Calculated properties

formula; symmetry; system; experiment; method; remark; result
RuCoNi2Si8; Cmmm; at 12 GPa; -; GFN1-xTB (tight binding); -; mean atomic volume 13.7 Å3/atom
Gd3RuRh; P63/m; -; -; PBE+U; -; ΔHf -0.38 eV atom⁻¹
HfWN2; P-6; -; -; DFT (PBE); -; "a 5.253 Å; c lattice constant 5.856 Å; mass density 13.89 g/cm³; average nearest-neighbor distance ⟨dNN⟩ 2.101 Å; shortest N–neighbor distance in the first coordination shell 2.017 Å; first-shell N bond distance (max.) 2.226 Å"
double perovskite Ba2YNbO6; -; +1% (111) biaxial strain; unstrained Ba2YNbO6 (Fm-3m): band gap = 3.8 eV (powder, diffuse reflectance); GW (G₀W₀@PBE); -; theoretical lowest direct band-gap energy E_dir 4.264 eV
Pb2TiSnO6; P4/mmm; -; -; DFT (r2SCAN); -; ΔHf -2.07 eV atom⁻¹
Na2O; Fm-3m; +1.5% shear strain between [001] and [110]; -; optB88-vdW; doubtful; hole effective mass mh* harmonically averaged over directions 1.356 m₀
Ti5Al2C3 MAX phase; -; -1.5% (0001) biaxial strain; -; DFT (PBEsol); -; mean atomic volume 12.6 Å3/atom
MgHgS2; R3m; -; -; PET-MAD-S 1.6 (machine-learned potential); without LO-TO splitting; highest optical phonon frequency at Γ 332 1/cm
PbCdI4; P4/mmm; -; -; PET-MAD-S 1.6 (machine-learned potential); -; mean atomic volume 38.6 Å3/atom
TaNbC; P3m1; -3% (11-20) biaxial strain; -; DFT (PBEsol); -; lattice strain Δd/d0 of the (11-20) planes 2.147 %
hexagonal close-packed Nb; -; -; -; DFT (r2SCAN); -; DOS within ~0.2 eV of EF 1.333 states/eV per atom
MnFe2Co; Pmmm; under uniaxial strain of -2.25% in the [100] direction, other dimensions fixed; -; DFT (PBE); -; "average nearest-neighbor distance ⟨dNN⟩ 2.433 Å; shortest Mn–neighbor distance in the first coordination shell 2.433 Å; first-shell Mn bond distance (max.) 2.439 Å"
Ta2NiS5; Cmcm; -; highest zone-centre phonon = 392.6 cm⁻¹ (orthorhombic layered, single crystal, Raman spectroscopy); PET-OMAD-S+D3(BJ) (machine-learned potential); without LO-TO splitting; highest optical phonon frequency at Γ 413 1/cm
Ca2Hg2CSe; P-6; -; -; PET-OMat-S (machine-learned potential); without LO-TO splitting; highest optical phonon frequency at Γ 302 1/cm
ZrTiN2O; Cm; at 10 gigapascals; -; DFT (PBEsol); -; mean atomic volume 10.4 Å3/atom
HfZrSnSe6; -; sheet, +1.5% biaxial strain in its plane; -; DFT (PBEsol); -; theoretical lowest direct band-gap energy E_dir 0.912 eV